DFT results

We ran DFT-r2SCAN on orthorhombic perovskite TiBaO<sub>3</sub> and found that its volume is 13.0 Å³/atom. In experiments on it, the volume is 12.87 Å³/atom (diffraction).
We ran PET-MAD-S 1.6 (machine-learned potential) on MoW<sub>2</sub>O<sub>9</sub> (space group Cmmm) and found that its volume is 14.9 Å³/atom.
We ran DFT-PBE on AlN (space group Fm-3m) ((111) in-plane biaxial strain of -2%) and found that its volume is 8.1 Å³/atom. When unstrained AlN (P63mc) is measured, the volume is 10.43 Å³/atom (diffraction).
We ran PET-OMat-S (machine-learned potential) on GeZn2PSb (space group P4mm) and found that its volume is 22.5 Å³/atom.
When demicheleite-(I) (BiSI) (-4.5% axial strain in the [100] direction) is calculated with rev-vdW-DF2, the volume is 30.2 Å³/atom. As measured, unstrained BiSI (Pnma) has a volume of 29.62 Å³/atom (diffraction).
When SnCs<sub>4</sub>S<sub>4</sub> (space group P-43m) is calculated with PET-MAD-S 1.6 (machine-learned potential), the volume is 38.4 Å³/atom.
When Ni<sub>2</sub>PtCoSi<sub>4</sub> (space group Pm) (+2% axial strain in the [001] direction) is calculated with DFT-PBEsol, the volume is 12.6 Å³/atom.
When InPd<sub>2</sub>Sr<sub>2</sub> (space group C2/c) is calculated with DFT-PBEsol, the volume is 24.8 Å³/atom. Measurements on InPd2Sr2 (C2/c) find a volume of 25.54 Å³/atom (diffraction).
When tausonite (TiSrO<sub>3</sub>) (at 5 GPa) is calculated with DFT (LDA), the volume is 11.2 Å³/atom. In experiments on TiSrO3 (Pm-3m) at ambient pressure, the volume is 11.85 Å³/atom (diffraction).
When MnAl (space group Pm-3m) is calculated with MACE-MPA-0 (machine-learned potential) (remark: not the ground state), the volume is 13.1 Å³/atom.
We ran r2SCAN+rVV10 on HfSiC<sub>2</sub> (space group P-4m2) and found that its volume is 13.0 Å³/atom.
We ran PET-OMat-S (machine-learned potential) on ZnLi (space group P4/mmm) (remark: doubtful) and found that its volume is 14.7 Å³/atom. In experiments on ZnLi (Fd-3m), the volume is 15.14 Å³/atom (diffraction).
When NbWSi<sub>2</sub> (space group R-3m) is calculated with DFT-r2SCAN, the volume is 16.3 Å³/atom.
When Sc2GaAlN4 (space group Imm2) is calculated with DFT-PBEsol, the volume is 10.2 Å³/atom.
When VCo4Ni3Si4 (space group Pm) is calculated with DFT-PBE, the volume is 11.1 Å³/atom.
We ran MACE-MPA-0 (machine-learned potential) on Na<sub>2</sub>Ge<sub>2</sub>Se<sub>5</sub> (space group Cmcm) (-2.4% axial strain in the [010] direction) and found that its volume is 28.6 Å³/atom. In experiments on unstrained Na2Ge2Se5 (Cmcm), the volume is 27.66 Å³/atom (diffraction).
When NiAs<sub>2</sub> (space group Fm-3m) (+1.5% axial strain in the [110] direction) is calculated with DFT-r2SCAN, the volume is 16.4 Å³/atom. When unstrained NiAs2 (Pnnm) is measured, the volume is 16.29 Å³/atom (diffraction).
When In<sub>2</sub>GaAlP<sub>4</sub> (space group I-4) ((100)-plane biaxial strain: -2%) is calculated with GFN1-xTB (tight binding), the volume is 23.4 Å³/atom.
When AlScBN<sub>3</sub> (space group P3m1) is calculated with PET-OMAD-S (machine-learned potential), the volume is 10.1 Å³/atom.
When ZnMgO<sub>2</sub> (space group R-3m) (+1.2% axial strain in the [0001] direction) is calculated with MACE-MPA-0 (machine-learned potential), the volume is 10.0 Å³/atom.
We ran rigid-ion Morse (force field) on ZrGeSiO<sub>6</sub> (space group P2) and found that its volume is 19.0 Å³/atom.
When CuLaOSe (space group P4/nmm) ((110) in-plane biaxial strain of +1%) is calculated with DFT-PBE, the volume is 18.6 Å³/atom. Measurements on unstrained CuLaOSe (P4/nmm) find a volume of 18.19 Å³/atom (diffraction).
When hexagonal GaN ((11-20) in-plane biaxial strain of -1.5%) is calculated with PET-MAD-S 1.6 (machine-learned potential), the volume is 11.1 Å³/atom. In the lab, unstrained GaN (P63mc) shows a volume of 11.52 Å³/atom (diffraction).
We ran DFT-PBEsol on NbVP<sub>2</sub> (space group P3m1) (at 6 GPa) and found that its volume is 17.1 Å³/atom.